Crystal & Symmetry & Case & Method & Remark & Result & expt. \\
\hline
LiTlIn & P4mm & - & DFT (r2SCAN) & - & net moment 0.00 μB per atom & - \\
SrLa4Ti4O15 & P321 & - & DFT (PBEsol) & - & energy of formation -3.38 eV per atom & - \\
CsF3 & R-3m & - & DFT (r2SCAN) & - & highest vibration at Γ, without the longitudinal shift 458 cm⁻¹; strongest Raman line between 120 and 400 cm⁻¹ 151 cm⁻¹; scattering efficiency of the strongest Raman line between 120 and 400 cm⁻¹ 449.9 10⁻⁹ per cm and steradian; scattering efficiency of all the Raman lines between 120 and 400 cm⁻¹, longitudinal ones aside 449.9 10⁻⁹ per cm and steradian; share of the strongest Raman line between 120 and 400 cm⁻¹ in the spectrum's area 24 % & - \\
Be2TiO4 & I-42d & - & DFT (r2SCAN) & without LO-TO splitting & top optical phonon 790 cm⁻¹ & - \\
InSeI & Pnma & - & a calculation of effective masses (r²SCAN on HSE06+D3's structure, without spin-orbit coupling) & - & hole mass in the lightest direction 0.35 mₑ; hole mass in the heaviest direction 15.76 mₑ; holes' distance to the next band at their edge 0.03 eV; electrons' least distance to the next band, among the states near their edge 0.58 eV; holes' least distance to the next band, among the states near their edge 0.00 eV & - \\
gamma-Cu3Sn & - & - & DFT (r2SCAN) & - & volume 14.1 Å³ per atom & Cu3Sn (Cmcm): volume 14.29 Å³/atom (293 K, diffraction) \\
PdGa2Cl6 & Fm-3m & - & r²SCAN+rVV10 & - & energy of formation -0.71 eV per atom & - \\
Si15N19 & C2/m & - & DD-r²SCANH & - & excess of the least direct gap over the band gap by DD-r2SCANH 0.91 eV & - \\
CsNaLi3Cl5 & Pm & - & DFT (r2SCAN) & - & volume 24.8 Å³ per atom & - \\
Na3AuTe & P4/nmm & - & the learned potential PET-MAD, at its own relaxed structure and not DFT's & - & volume, as a learned potential alone relaxes it 27.52 Å³ per atom; formation energy, as a learned potential alone relaxes it -0.753 eV per atom; energy above rivals, as a learned potential alone relaxes it 67 meV per atom & - \\
LaRh2Si2 & I4/mmm & - & DFT (r2SCAN) & - & density 7.55 g/cm³; states at Fermi level 0.49 per eV per atom & - \\
Zr3Zn & P4/mmm & - & DFT (r2SCAN) & - & density 6.69 g/cm³; energy above competing phases 29 meV/atom; states at Fermi level 1.03 per eV per atom & - \\
TiGeTe & P4/nmm & - & r²SCAN+rVV10 & - & net moment 0.00 μB per atom & - \\
Zn2InAsSe2 & P3m1 & - & r²SCAN+rVV10 & - & difference 1/ε∞ − 1/ε0 behind the cooling 0.0360 & - \\
Mo2C & P-31m & - & phonons alone in PBEsol, at 300 K & - & mean free path of electrons at 300 K 2.7 nm & - \\
pyrochlore Sc2Ge2O7 & - & - & G0W0 from r²SCAN & - & calculated excess of the least direct gap over the band gap by G0W0, before the exciton 0.11 eV & - \\
CaI2 & P-3m1 & - & r²SCAN+rVV10 & - & energy of formation -1.85 eV per atom & formation enthalpy -535 kJ/mol (298 K) \\
cubic antiperovskite K3OBr & - & - & r²SCAN+rVV10 & - & density 2.59 g/cm³; energy above competing phases 3 meV/atom; cohesive energy 2.94 eV/atom & - \\
NaBeF3 & P2_1 & - & r²SCAN+rVV10 & - & energy of formation -3.33 eV per atom & - \\
NdZnSbO & P4/nmm & - & PBEsol, harmonic & - & top of the phonon spectrum by PBEsol 509 cm⁻¹; most imaginary phonon (negative, or 0 if there is none) by PBEsol 0 cm⁻¹; lowest optical phonon at Γ (negative if imaginary) by PBEsol 53 cm⁻¹; mean frequency of Sb's vibrations by PBEsol 109 cm⁻¹; root-mean-square displacement of Sb along one axis at 298 K by PBEsol 0.116 Å; root-mean-square displacement of Sb along one axis at 0 K by PBEsol 0.0414 Å & - \\
Sr2AlSbO6 & C2/m & element: Sb & r²SCAN, harmonic & - & lowest optical phonon at Γ (negative if imaginary) by r2SCAN 16 cm⁻¹; highest phonon at Γ without the LO shift by r2SCAN 817 cm⁻¹; lowest phonon among the waves that double the cell (negative if imaginary) by r2SCAN 72 cm⁻¹; most imaginary phonon (negative, or 0 if there is none) by r2SCAN 0 cm⁻¹; top of the phonon spectrum by r2SCAN 817 cm⁻¹; mean phonon frequency by r2SCAN 348 cm⁻¹ & - \\
Rb6ZnS4 & P63mc & - & hybrid DFT (HSE06) & - & calculated least direct gap 2.75 eV & - \\
Ca6NiO8 & Fm-3m & - & DFT (r2SCAN) & - & density 3.46 g/cm³; cohesive energy 5.41 eV/atom & - \\
LiI3·2H2O & P1 & - & r²SCAN+rVV10 & - & density 3.61 g/cm³; energy above competing phases 43 meV/atom; cohesive energy 3.02 eV/atom & - \\
LaRhPb & P-62m & - & DFT (r2SCAN) & - & energy of formation -0.77 eV per atom & - \\
CsCl-type LaIn & Pm-3m & - & DFT (r2SCAN) & - & density 6.79 g/cm³; states at Fermi level 0.43 per eV per atom & - \\
Na2HfF6 & P2_1/c & - & DFT (r2SCAN) & - & electronic permittivity 2.10; lowest optical vibration at Γ 32 cm⁻¹; highest vibration at Γ, with the longitudinal shift 564 cm⁻¹ & - \\
YSbBr6 & P312 & - & HSE06+D3 & - & calculated least direct gap 3.63 eV; density 4.39 g/cm³; energy above competing phases 22 meV/atom & - \\
cubic CsSrCl3 & - & - & hybrid DFT (HSE06) & - & calculated band gap 6.41 eV & - \\
CoSnF6 & R-3 & - & r²SCAN+U & - & energy of formation -2.61 eV per atom & - \\
NaRuAs & P4/nmm & - & DFT (PBE) & - & net moment 0.00 μB per atom & - \\
Zr3Ge & Cmcm & - & DFT (PBEsol) & - & volume 20.5 Å³ per atom & - \\